compound & symmetry & system & functional & remark & result & experimental value \\
\hline
Sr2CaO3 & P-3m1 & H substituting for O (next to 3 Ca and 3 Sr), under -2.4% of biaxial strain in the (0001) plane ({111} on the underlying cubic axes), 1 in 12 & PBE+D3 & - & calculated widest band gap in the vicinity of the Fermi level 3.300 eV; calculated HOMO-LUMO gap 0.000 eV & - \\
bismuth telluride chloride & P6$_3$mc, hexagonal & free-standing 2D crystal, 3 layers & HSE06@PBE & doubtful: the step to a band edge, which was taken from another method's bands, may not hold here & calculated minimum direct energy gap 1.055 eV & bulk BiTeCl (polar hexagonal layered, P63mc): band gap = 0.7 eV (optical spectroscopy) \\
yttrium scandium nitride (YSc$_5$N$_6$) & C2/m, monoclinic & (100) slab, 6.9 Å film & GGA-PBE & - & surface energy 1.3 J m⁻² & - \\
tantalum molybdenum nitride (TaMo$_2$N$_3$) & Pmm2, orthorhombic & - & rev-vdW-DF2 & - & D(E) averaged from about 0.4 eV below to about 0.4 eV above E$_F$ 0.445 states/eV per atom & - \\
tin lead germanide (SnPbGe$_2$) & P$\bar{4}$m2, tetragonal & phosphorus at the germanium position (P$_{Ge}$), 12.5% P & GGA-PBE & - & length of lattice vector a 4.470 Å; c-axis length 6.353 Å; mean distance between the dopant and its 4 nearest neighbours 2.741 Å; ΔV/V (per-atom volumes) -0.153 % & - \\
ordered Cd$_{0.5}$Hg$_{0.5}$Se & P3m1, trigonal & - & PBE+D4 & - & calculated HOMO-LUMO gap 0.000 eV & - \\
titanium platinum silicide (Ti$_3$PtSi$_4$) & Pm, monoclinic & neutral boron interstitial (B$_{i}$), 32-atom cell, from the pure elements & GGA-PBE & doubtful: it includes the strain energy of another functional's geometry & defect formation energy 0.7 eV & - \\
ordered Zn$_{0.75}$Cd$_{0.25}$S & P$\bar{4}$3m, cubic & - & PET-OMat-S (machine-learned potential) & - & bulk modulus 64 GPa & - \\
barium antimonide (BaSb$_2$) & C2/m, monoclinic & (010) slab, 7.7 Å film & GGA-PBEsol & - & calculated energy gap 0.0 eV & - \\
HfZr2N3 & Immm & (010) surface, 6.8 Å film & GGA-PBEsol & - & surface energy 1.6 J m⁻² & - \\
Nb-Mo compound NbMo$_2$ & Fmmm, orthorhombic & tantalum at the niobium position (Ta$_{Nb}$), 8.33% Ta & GGA-PBEsol & - & D(E) averaged from about 0.4 eV below to about 0.4 eV above E$_F$ 0.572 states/eV per atom & - \\
silver bismuth molybdenum oxide (AgBiMo$_2$O$_8$) & I$\bar{4}$, tetragonal & - & GGA-PBEsol & - & E$_{form}$ -1.6 eV/atom & - \\
Ta2Se & P4/nmm & (100) surface, 5.0 Å film & rev-vdW-DF2 & - & work function 4.0 eV & - \\
ordered AlP$_{0.75}$As$_{0.25}$ (11$\bar{2}$0) surface & R3m, rhombohedral & 3.9 Å film & GGA-PBE & - & surface energy 0.7 J m⁻² & - \\
alpha-PbO2-type germania (100) surface & Pbcn, orthorhombic & 6.5 Å film & GGA-PBEsol & - & ionization potential (IP) 8.4 eV & - \\
Zr-Li compound ZrLi & P4/nmm, tetragonal & (100) slab, 6.0 Å film & GGA-PBE & - & D(E) averaged from about 0.2 eV below to about 0.2 eV above E$_F$ 1.134 states/eV per atom & - \\